## YFeNi4 (Cmmm)
r²SCAN results
net magnetization: 0.72 μ_B/atom
experiment: YFeNi4 (alloy, P6/mmm): saturation moment per atom = 0.6667 μB (4 K, magnetometry up to 21 kOe)

## Hg9Cd9Zn2Te4S16 (P-4)
r2SCAN+rVV10 results
net magnetization: 0.00 μ_B/atom